## chalcopyrite CuGaS2, +1.2% (100) biaxial strain
DFT (PBEsol) results
energy relative to the unstrained cell: 1.593 meV/atom
mean in-plane stress, positive in tension: 1.188 GPa

## AlN2Sc (space group P4/mmm)
DFT (LDA) results
lattice constant a: 3.014 Å
lattice constant c: 4.284 Å
density: 4.266 g/cm³
mean distance to the nearest neighbour: 2.131 Å

## AlInN2 (space group Pmn21), at 3 GPa
MACE-MPA-0 (machine-learned potential) results
remark: without LO-TO splitting
highest zone-center phonon frequency: 724 cm-1

## Se2SnSr (space group R-3m)
DFT (PBE) results
volume: 30.0 Å³/atom

## GeHfO4 (space group P-4m2), at 3 GPa
DFT (PBE) results
remark: without LO-TO splitting
highest zone-center phonon frequency: 722 cm-1

## Heusler TiRu2Al (space group Fm-3m)
DFT (PBEsol) results
density: 8.415 g/cm³
mean distance to the nearest neighbour: 2.609 Å
lattice constant a: 6.024 Å
mean distance from the Ti site to its 8 nearest neighbours: 2.609 Å

## Co2CuS4 (space group Fd-3m)
DFT (PBEsol) results
density of states within about 0.4 eV of the Fermi level: 0.507 states/eV per atom

## KF, sheet
DFT (PBEsol) results
mean distance to the nearest neighbour: 2.599 Å
height between the outermost atoms: 2.676 Å
lattice constant a: 3.675 Å
mean distance from the K site to its 5 nearest neighbours: 2.605 Å

## Cl6SiZn (space group P-3)
AM05 results
remark: doubtful
hole mass (harmonic mean over directions): 3.637 m_e

## Cu2InGaO4 (space group C2/m), -2% uniaxial strain along [001]
DFT (LDA) results
mean electron effective mass: 0.46 m_e

## Cd3SeTe2 (space group P3m1), -3.6% uniaxial strain along [0001]
DFT (LDA) results
lattice constant a: 4.502 Å
lattice constant c: 10.49 Å
density: 6.053 g/cm³
mean distance to the nearest neighbour: 2.683 Å
shortest distance from Se to its first shell of neighbours: 2.592 Å
longest distance from Se to its first shell of neighbours: 2.670 Å

## Co2Fe2Mn (space group Fmmm)
DFT (PBEsol) results
remark: doubtful
density of states within about 0.2 eV of the Fermi level: 1.272 states/eV per atom

## CaO3Ti (space group Pm-3m), lattice fixed to that of PbTiO3
DFT (PBE) results
mean electron effective mass: 0.57 m_e

## HfO4Zr (space group P21/c)
DFT (PBEsol) results
bulk modulus: 216 GPa

## CGeSnV (space group R3m), at 8 GPa
r2SCAN+rVV10 results
remark: doubtful: the average over energy may be far from the value at the Fermi level itself, and can even change the other way
density of states within about 0.2 eV of the Fermi level: 0.491 states/eV per atom

## NiRuSi2 (space group P21), +2% (001) biaxial strain
DFT (PBEsol) results
longest distance from Ni to its first shell of neighbours: 2.934 Å
strain normal to the (001) plane: -1.717 %

## cubic BaO3Ti (space group Pm-3m), shear strain of +0.75% between the [001] and [110] directions
PET-OMat-S (machine-learned potential) results
energy relative to the unstrained cell: 0.285 meV/atom
shear stress: 0.907 GPa

## Ba2FeO6Te (space group Fm-3m)
PET-OMat-S (machine-learned potential) results
bulk modulus: 111 GPa

## CoPd (space group R-3m), at 3 GPa
DFT (r2SCAN) results
net magnetic moment: 1.10 μB/atom
lab value: CoPd (alloy, Fm-3m) at ambient pressure: saturation moment per atom = 1.165 μB (magnetic induction)

## cubic Laves phase Co2Zr, FM
rSCAN results
remark: doubtful: it includes the strain energy of another functional's geometry
formation energy: -0.24 eV/atom
lab value: Co2Zr (Fd-3m): formation enthalpy = -107 kJ/mol (298 K, direct synthesis calorimetry)

## Tl2Ge2Br3I3 (space group Cm)
PBE+D3(BJ) results
remark: doubtful: it includes the strain energy of another functional's geometry
formation energy: -0.77 eV/atom

## rocksalt BrNa
PET-OMat-S+D3(BJ) (machine-learned potential) results
remark: without LO-TO splitting
highest zone-center phonon frequency: 147 cm-1
lab value: BrNa (Fm-3m): highest zone-centre phonon = 135 cm⁻¹ (film, far-infrared transmission)

## Si3N2O3 (space group Cmc21)
MACE-MPA-0 (machine-learned potential) results
remark: without LO-TO splitting
highest zone-center phonon frequency: 1007 cm-1

## L12 Al3Lu (space group Pm-3m), +2% (001) biaxial strain
DFT (PBE) results
calculated band gap: 0.00 eV
lab value: unstrained Al3Lu (Pm-3m): band gap = 0 eV (a metal, no gap)